How well do first-principles methods describe Rb3NaBe2F8 (P-3m1)?

Lattice constant c: calculated: DFT (r2SCAN) 7.452 Å | lab: 7.556 Å (diffraction)
Volume: calculated: hybrid DFT (HSE06) 15.62 Å³/atom; DFT (PBE) 16.14 Å³/atom; DFT (r2SCAN) 15.09 Å³/atom | lab: 15.75 Å³/atom (diffraction)
Lattice constant a: calculated: DFT (r2SCAN) 5.722 Å | lab: 5.805 Å (diffraction)